According to PBE, BaSrTiVO6 in Pmmm, No. 47 (remark: doubtful: the smearing may have much effect on the result) has a total magnetic moment per atom of 0.1 Bohr magnetons per atom. At the PBE level, La2NiS4 in I4/mmm shows a total magnetic moment per atom of 0.1 Bohr magnetons per atom. At the PBEsol level, the (10-10) surface of MnZnSe2 in P-3m1 (9.8 Å film) shows a total magnetic moment per atom of 1.2 Bohr magnetons per atom. At the LDA level, a (110) slab of Heusler Co2FeGe (4.0 Å thick layer) shows a total magnetic moment per atom of 1.2 Bohr magnetons per atom. At the WC level, CoCu in P2/m shows a total magnetic moment per atom of 0.8 Bohr magnetons per atom. According to PBEsol, a (110) slab of Mn2ZnAl in P4/mmm, No. 123 (3.8 Å thick layer) has a total magnetic moment per atom of 1.7 Bohr magnetons per atom. According to PBEsol, a (110) slab of bcc Fe (9.8 Å thick layer) has a total magnetic moment per atom of 2.3 Bohr magnetons per atom. According to PBE, WVO4 in Cmmm, No. 65 has a total magnetic moment per atom of 0.4 Bohr magnetons per atom. According to WC, a film with its surfaces parallel to the (001) planes of FeCo2 (approximately 8 Å in thickness, {0001}-oriented in the parent hexagonal frame, ruthenium in place of the outermost iron) has a total magnetic moment per atom of 1.5 Bohr magnetons per atom. According to BLYP, K4MnZnTe4 in I222 has a total magnetic moment per atom of 0.5 Bohr magnetons per atom. At the LDA+U level, a two-dimensional crystal of brucite-type H2FeO2 (2 monolayers) (remark: doubtful) shows a total magnetic moment per atom of 0.8 Bohr magnetons per atom. According to PBEsol, Ba2ReGeO6 in P-3m1 has a total magnetic moment per atom of 0.3 Bohr magnetons per atom. At the WC level, a film with its surfaces parallel to the (001) planes of CoPtNi (approximately 13 Å in thickness, {0001}-oriented in the parent hexagonal frame, aluminum in place of the outermost platinum) shows a total magnetic moment per atom of 0.7 Bohr magnetons per atom. According to LDA, a (11-20) slab of CaMn2PAs in P3m1, No. 156 (3.7 Å thick layer) has a total magnetic moment per atom of 1.2 Bohr magnetons per atom. According to PBE, the (001) surface of MnFe2Co2 in C2/m (9.1 Å film) has a total magnetic moment per atom of 2.3 Bohr magnetons per atom. According to LDA, a (100) film of ThCo2As2 (about 8 Å thick (on the ordered crystal's own axes), with Ni for the outermost Co) has a total magnetic moment per atom of 0.0 Bohr magnetons per atom. At the r2SCAN level, Heusler VMn2Al in Fm-3m (remark: doubtful) shows a total magnetic moment per atom of 0.5 Bohr magnetons per atom. When it is measured, the saturation moment per atom is 0.485 μB (full Heusler, 5 K, magnetisation). According to PBEsol, Fe2CoPd in Pmma, No. 51 has a total magnetic moment per atom of 1.9 Bohr magnetons per atom. According to LDA, CrGeTe2 in Pnnm, No. 58 has a total magnetic moment per atom of 1.0 Bohr magnetons per atom. At the WC level, a (111) slab of FeSi2 in Fm-3m, No. 225 (15.6 Å thick layer) shows a total magnetic moment per atom of 0.0 Bohr magnetons per atom. At the LDA level, a film with its surfaces parallel to the (110) planes of CoAl (about 8 Å thick, with ruthenium in place of the outermost aluminum) shows a total magnetic moment per atom of 0.5 Bohr magnetons per atom. According to PBE, NbMoIr2Si2 in Pmc2_1, No. 26 has a total magnetic moment per atom of 0.1 Bohr magnetons per atom. According to LDA, VSnS4 in C2/m, No. 12 has a total magnetic moment per atom of 0.1 Bohr magnetons per atom. According to WC, a two-dimensional crystal of SbVTe2Se2 has a total magnetic moment per atom of 0.2 Bohr magnetons per atom. According to LDA, a (110) slab of RuCoAl2 in P4/mmm, No. 123 (6.2 Å thick layer) has a total magnetic moment per atom of 0.1 Bohr magnetons per atom. According to PBE, the (001) surface of MnS2 in Pa-3 (8.2 Å film) (remark: doubtful) has a total magnetic moment per atom of 0.5 Bohr magnetons per atom. At the LDA level, a two-dimensional crystal of Fe2PBr in P4mm, No. 99 (1-layer-thick film) shows a total magnetic moment per atom of 1.2 Bohr magnetons per atom. According to PBE, Co3Ge2 in P-6m2, No. 187 has a total magnetic moment per atom of 0.4 Bohr magnetons per atom. According to HSE06, a sheet of NiGaS2Br2 (remark: doubtful: a missing or small moment may come from starting with too little spin, or none) has a total magnetic moment per atom of 0.0 Bohr magnetons per atom. At the rVV10 level, FeNiI4 in P2_1/m, No. 11 shows a total magnetic moment per atom of 1.0 Bohr magnetons per atom. According to PBEsol, FeRhGe in P-62m has a total magnetic moment per atom of 1.0 Bohr magnetons per atom. At the LDA level, a (111) slab of FeCo3 in Pm-3m, No. 221 (8.0 Å thick layer) shows a total magnetic moment per atom of 1.9 Bohr magnetons per atom.